Calculated properties

HSE06@PBE gives AlOCl (#59) (+2% uniaxial deformation along [100]) a computed Eg (direct) of 7.382 eV.

GW (G0W0 from PBE) predicts that cubic PbCsCl₃ has a computed Eg (direct) of 3.102 eV.

HSEsol predicts that SnSSe (#164) has a computed Eg (direct) of 1.572 eV.

LDA gives Ga4Se3S (P3m1) a computed Eg (direct) of 0.860 eV.

HSE06 predicts that AlScSi₂O₇ (#5) (+0.75% (100) biaxial strain) has a computed Eg (direct) of 6.533 eV.

PBE predicts that Cu2InScO4 (P-3m1) (+0.75% biaxial strain in the (11-20) plane) has a computed Eg (direct) of 0.913 eV.

PBEsol0 predicts that pyrochlore In₂Ge₂O₇ (+0.5% (110) biaxial strain) has a computed Eg (direct) of 3.699 eV. When unstrained In2Ge2O7 (C2/m) is measured, the band gap is 4.43 eV.

LDA gives InBN₂ (#187) (remark: doubtful: the gap is so narrow that the bands may be crossed or inverted) a computed Eg (direct) of 0.072 eV.

LDA predicts that ordered PbS₀.₅Se₀.₅ (#166) (remark: doubtful: the gap is so narrow that the bands may be crossed or inverted) has a computed Eg (direct) of 0.120 eV. When PbS0.5Se0.5 (alloy, Fm-3m) is measured, the band gap is 0.33 eV (300 K).

HSE06 predicts that Mn₂SrBaO₅ (#26) (collinear AFM, moments changing sign from one (010) plane to the next) has a computed Eg (direct) of 2.349 eV and a maximum local spin moment of 3.631 μ_B.

PBEsol gives LaPb2TaO6 (C2/m) a computed Eg (direct) of 1.882 eV.

PBEsol predicts that Nb2O5 (Pmmn) (on the lattice of V2O5) has a computed Eg (direct) of 2.323 eV. In experiments on unstrained Nb2O5 (orthorhombic, Pbam), the band gap is 3.5 eV.